{"compound": "Pa7Te", "space_group": "Fm-3m", "method": "r²SCAN", "bare Drude plasma energy [eV]": 5.18, "lowest volume plasmon energy Ep [eV]": 13.85, "LSPR quality factor −ε′/ε″ (λ = 633 nm)": 0.44, "solar-weighted absorptance of an optically thick sample [%]": 26, "T_vis of a 10 nm film [%]": 11, "⟨ε2^inter⟩ (800–2500 nm)": 68}
{"compound": "orthorhombic intermetallic Ca2Pd4Al3", "space_group": "Cmce, No. 64", "method": "r²SCAN", "real part of the dielectric function at 633 nm": -8.9, "ε″(633 nm)": 12}
{"compound": "monoclinic calcium palladium phosphide (CaPd3P2)", "space_group": "C2/m, No. 12", "method": "r²SCAN", "distance between the nearest palladium and phosphorus atoms [angstrom]": 2.30, "distance between the nearest calcium and phosphorus atoms [angstrom]": 2.94, "distance between the nearest calcium and palladium atoms [angstrom]": 3.01}
{"compound": "tetragonal intermetallic LaMg2Sn", "space_group": "P4/mmm, No. 123", "method": "r²SCAN", "bare Drude plasma energy [eV]": 4.40, "lowest volume plasmon energy Ep [eV]": 12.21, "LSPR quality factor −ε′/ε″ (λ = 633 nm)": 0.21, "solar-weighted absorptance of an optically thick sample [%]": 41, "T_vis of a 10 nm film [%]": 22, "width of the photon-energy range with hyperbolic dispersion [eV]": 0.00}
{"compound": "orthorhombic intermetallic Y6PdAg5", "space_group": "Cmmm, No. 65", "method": "r²SCAN", "bare Drude plasma energy [eV]": 4.70, "unscreened plasma energy (minimum over polarisation directions) [eV]": 4.57, "lowest volume plasmon energy Ep [eV]": 11.45, "LSPR quality factor −ε′/ε″ (λ = 633 nm)": 0.51, "solar-weighted absorptance of an optically thick sample [%]": 38, "T_vis of a 10 nm film [%]": 52}
{"compound": "monoclinic tantalum iridium selenide (Ta2IrSe6)", "space_group": "C2/m, No. 12", "method": "r²SCAN+rVV10", "DOS at the Fermi level [per eV per atom]": 0.17}
{"compound": "monoclinic thallium rhodium chloride (Tl5Rh2Cl12)", "space_group": "C2/m, No. 12", "method": "r²SCAN+rVV10", "DOS at the Fermi level (SOC included) [per eV per atom]": 0.11}
{"compound": "alpha-NaFeO2-type CeKS2", "method": "r²SCAN+rVV10", "valence band edge splitting ΔEv between spin channels [eV]": 2.09, "spin splitting between the conduction band edges [eV]": 0.17}
{"compound": "KNaPb2Br6", "space_group": "R3", "method": "r²SCAN + SOC", "SOC-induced valence-band spin splitting [meV]": 12, "spin-splitting coefficient αVB [eV Å]": 0.31, "conduction-electron spin splitting [meV]": 160, "conduction-band spin-splitting constant α [eV Å]": 1.1}
{"compound": "tetragonal AgBaGeLiS4", "space_group": "I-4, No. 82", "method": "r²SCAN shifted to the HSE06 gap", "calculated excess of the optical onset over the energy gap [eV]": 1.08, "lowest photon energy with direct absorption coefficient α_dir ≥ 10 μm⁻¹ [eV]": 3.76, "α_dir(589 nm) [per μm]": 0.00, "maximum theoretical PV efficiency for a 0.5-micrometer-thick absorber (direct absorption only) [%]": 1.2}
{"compound": "Rh3Bi2Te2", "space_group": "P21/c", "method": "r²SCAN", "DOS at the Fermi level (SOC included) [per eV per atom]": 0.73}
{"compound": "tetragonal intermetallic Zr4TcZn3", "space_group": "P4/mmm, No. 123", "method": "r²SCAN", "reflectance dip wavelength [nm]": 420, "dip reflectance [%]": 49}
{"compound": "rhombohedral intermetallic NiIr", "space_group": "R-3m, No. 166", "method": "r²SCAN", "imaginary part of the dielectric constant due to interband transitions at 3 eV": 15, "imaginary part of the dielectric constant due to interband transitions at 5 eV": 6.3}
{"compound": "orthorhombic calcium mercury fluoride (Ca2HgF6)", "space_group": "Immm, No. 71", "method": "r²SCAN", "electron effective mass along [100] [m_0]": 0.66, "effective electron mass in the b direction [m_0]": 0.69, "effective electron mass in the c direction [m_0]": 0.89}
{"compound": "monoclinic Ge2Li6O7", "space_group": "P2_1/c, No. 14", "method": "r²SCAN shifted to the HSE06 gap", "refractive index n for 589 nm light polarised at 39° to the c axis": 1.67, "RI at 589 nm (vibration direction 11° from a)": 1.68, "nb(589 nm)": 1.68}
{"compound": "trigonal rubidium mercury rhodium chloride (RbHgRhCl6)", "space_group": "P312, No. 149", "method": "r²SCAN+rVV10", "distance between the nearest rhodium and chlorine atoms [angstrom]": 2.34, "distance between the nearest mercury and chlorine atoms [angstrom]": 2.68, "distance between the nearest rubidium and chlorine atoms [angstrom]": 3.22}
{"compound": "monoclinic C2NTe3Y6", "space_group": "C2/m, No. 12", "method": "r²SCAN", "imaginary part of the dielectric constant due to interband transitions at 0.5 eV": 0.45, "imaginary part of the dielectric constant due to interband transitions at 0.75 eV": 0.11, "imaginary part of the dielectric constant due to interband transitions at 1 eV": 0.03, "imaginary part of the dielectric constant due to interband transitions at 1.25 eV": 0.69, "imaginary part of the dielectric constant due to interband transitions at 1.5 eV": 2.7, "imaginary part of the dielectric constant due to interband transitions at 2 eV": 7.6}
{"compound": "AgGaSe2", "space_group": "Pmn21", "method": "HSE06", "calculated Eg [eV]": 0.07, "expt.": "AgGaSe2 (I-42d): band gap 1.7 eV (optical absorption edge)"}
{"compound": "orthorhombic thulium aluminum boride (TmAlB4)", "space_group": "Pbam, No. 55", "method": "r²SCAN", "plasma frequency ωp [eV]": 4.08, "rms Fermi velocity ⟨v_F²⟩^(1/2) [×10⁵ m/s]": 7.46, "ρλ [×10⁻¹⁶ Ω m²]": 23.7, "lowest plasma frequency ωp [eV]": 3.22, "maximum plasma frequency [eV]": 5.38, "ρ0λ along the best axis [×10⁻¹⁶ Ω m²]": 14.7}
{"compound": "monoclinic intermetallic Ti2TaW6", "space_group": "C2/m, No. 12", "method": "r²SCAN", "CIELAB lightness L*": 79, "CIELAB a*": 1, "CIE 1976 b* coordinate": 3, "C* (CIELAB color)": 3}
{"compound": "tetragonal intermetallic V3WRu2", "space_group": "P4/mmm, No. 123", "method": "r²SCAN", "remark": "metallic, and in good metals electrons carry most of the heat", "κe (Wiedemann–Franz, 300 K) [W/m·K]": 12, "K/μ": 2.31, "longitudinal sound velocity vL [km/s]": 6.17, "transverse sound velocity [km/s]": 3.23, "average sound velocity [km/s]": 3.62, "characteristic Debye temperature Θ [K]": 450, "minimum lattice contribution to the thermal conductivity [W/m·K]": 1.2}
{"compound": "cubic hafnium niobium oxide (Hf3NbO)", "space_group": "Pm-3m, No. 221", "method": "r²SCAN", "bare Drude plasma energy [eV]": 4.62, "lowest volume plasmon energy Ep [eV]": 9.68, "LSPR quality factor −ε′/ε″ (λ = 633 nm)": 0.14, "solar-weighted absorptance of an optically thick sample [%]": 40, "T_vis of a 10 nm film [%]": 24, "⟨ε2^inter⟩ (800–2500 nm)": 36}
{"compound": "monoclinic calcium rhodium carbide (Ca4Rh3C5)", "space_group": "C2/m, No. 12", "method": "r²SCAN", "resistivity × MFP, worst axis [×10⁻¹⁶ Ω m²]": 843}
{"compound": "rhombohedral bismuth sulfide (Bi3S4)", "space_group": "R-3m, No. 166", "method": "r²SCAN+rVV10", "distance between the nearest bismuth and sulfur atoms [angstrom]": 2.73}